Calculated properties

- ordered Sn₀.₅Ge₀.₅S₀.₅Se₁.₅ [P3m1], -0.8% biaxial strain parallel to (0001): PET-OMat-S+D3(BJ) (machine-learned potential) mean atomic volume 23.1 Å³/atom
- RuCoNi₂ [Cc], +1.2% uniaxial strain parallel to [100]: SevenNet-l3i5 (machine-learned potential) mean atomic volume 11.6 Å³/atom
- HfZrO4 [I-4m2]: LDA mean atomic volume 13.7 Å³/atom
- TiWTe8 [P422]: WC mean atomic volume 28.7 Å³/atom
- InAl3PAs3 [R3m]: PBE mean atomic volume 24.2 Å³/atom
- Cd₇SSe₂Te₄ [Cm], +1.6% biaxial strain parallel to (001): SevenNet-0 (machine-learned potential) mean atomic volume 33.2 Å³/atom
- dhcp Pd [P63/mmc]: TPSS mean atomic volume 14.9 Å³/atom [lab value: Pd (Fm-3m): volume = 14.75 Å³/atom (diffraction)]
- Ga₂BP₃ [Imm2], -3% biaxial strain parallel to (001): PBEsol mean atomic volume 16.2 Å³/atom
- ordered InTe₀.₅Se₀.₂₅S₀.₂₅ [P3m1], -0.5% biaxial strain parallel to (0001): CHGNet 0.3.0+D3(BJ) (machine-learned potential) (remark: doubtful: it relaxed to a cell whose proportions differ from the given one's by over 8%) mean atomic volume 30.9 Å³/atom
- InAl₂Sb₃ [P3m1], +0.5% uniaxial strain parallel to [1-100]: PET-OMAD-S (machine-learned potential) mean atomic volume 30.9 Å³/atom
- Pd₅InAs [P4/mmm], -3% biaxial strain parallel to (001): PET-MAD-S 1.6 (machine-learned potential) mean atomic volume 15.7 Å³/atom
- Zr₂Ni₂ZnGe [Amm2], -1% uniaxial strain parallel to [010]: PBE mean atomic volume 15.4 Å³/atom
- indium(III) nitride: PET-OMat-S+D3(BJ) (machine-learned potential) mean atomic volume 15.8 Å³/atom [lab value: volume = 15.39 Å³/atom (diffraction)]
- cubic Laves phase TiCo₂, -1.5% uniaxial strain parallel to [001]: SevenNet-0 (machine-learned potential) mean atomic volume 12.2 Å³/atom [lab value: unstrained TiCo2 (Fd-3m): volume = 12.55 Å³/atom (diffraction)]
- ordered Cd₀.₂₅Hg₀.₇₅Br₂ [P-42m], +1% biaxial strain parallel to (001): PBE+D3(BJ) mean atomic volume 33.3 Å³/atom
- ordered MoSSe₀.₂₅Te₀.₇₅ [Pm], +1% biaxial strain parallel to (001): PBE+D3(BJ) mean atomic volume 20.9 Å³/atom